Computed values

Formula & Symmetry & measured & Theory & Result \\
\hline
MgHfAu4 & C2/m & - & r²SCAN & 44 component of the elastic stiffness tensor in Voigt notation 78.0 GPa; 55 component of the elastic stiffness tensor in Voigt notation 50.2 GPa; 66 component of the elastic stiffness tensor in Voigt notation 62.2 GPa; 15 component of the elastic stiffness tensor in Voigt notation 4.9 GPa; 25 component of the elastic stiffness tensor in Voigt notation -4.9 GPa; 35 component of the elastic stiffness tensor in Voigt notation 24.4 GPa \\
BaSr2Ca2F10 & I4/mmm & - & HSE06 & calculated band gap E_g 8.63 eV \\
Sr4MnPdO8 & Cmmm & - & r²SCAN+U & density of states at the Fermi level 0.12 per eV per atom \\
Bi2MgPdO6 & P21/c & - & r²SCAN shifted to the HSE06 gap & calculated absorption onset relative to the band gap 0.24 eV; E_onset (direct absorption, α = 10/μm) 2.55 eV; α_dir(589 nm) 0.00 per μm; photovoltaic efficiency limit of a 0.5 μm film from direct optical transitions 14.5 % \\
CoTi3V2(PO4)6 & P1 & - & r²SCAN+U & ΔH_f -2.65 eV atom⁻¹ \\
C22H32MnN12O10 & P-1 & - & r²SCAN+rVV10 & number of electrons in occupied 3d states per Mn atom 5.2; VBM-referenced center of mass of the occupied Mn 3d partial DOS -1.47 eV; number of electrons in occupied 2p states per C atom 2.5; VBM-referenced center of mass of the occupied C 2p partial DOS -6.63 eV; number of electrons in occupied 2p states per O atom 4.9; VBM-referenced center of mass of the occupied O 2p partial DOS -5.40 eV \\
Na5Cm4Si4O17 & I-4 & - & r²SCAN & magnitude of the Cm spin magnetic moment with spin-orbit coupling 6.06 μ_B; total spin moment (SOC included) 26.30 μB per formula unit \\
MnCrNbO6 & P42nm & - & r²SCAN+U & G 115 GPa; Young's modulus E 295 GPa; Poisson's coefficient ν 0.29; mass per unit volume 5.29 g/cm³; bulk modulus −V(∂P/∂V) 230 GPa; A_U 1.7 \\
OsCl3F & Pmma & - & HSE06 & calculated minimum vertical gap between the valence and conduction bands 2.26 eV \\
BaAgSb & R3m & BaAgSb (P63/mmc): volume = 30.99 Å³/atom (diffraction) & r²SCAN+rVV10 & atomic volume 32.3 Å³ per atom \\
WCrNiIr & Pmmm & - & r²SCAN & nearest-neighbour bond length d(Ni–Ir) 2.61 angstrom; nearest-neighbour bond length d(W–Cr) 2.61 angstrom \\
Sr2InAl & Amm2 & - & r²SCAN & ⟨q_Bader⟩(Sr) 1.30 e; ⟨q_Bader⟩(In) -1.57 e; ⟨q_Bader⟩(Al) -1.03 e \\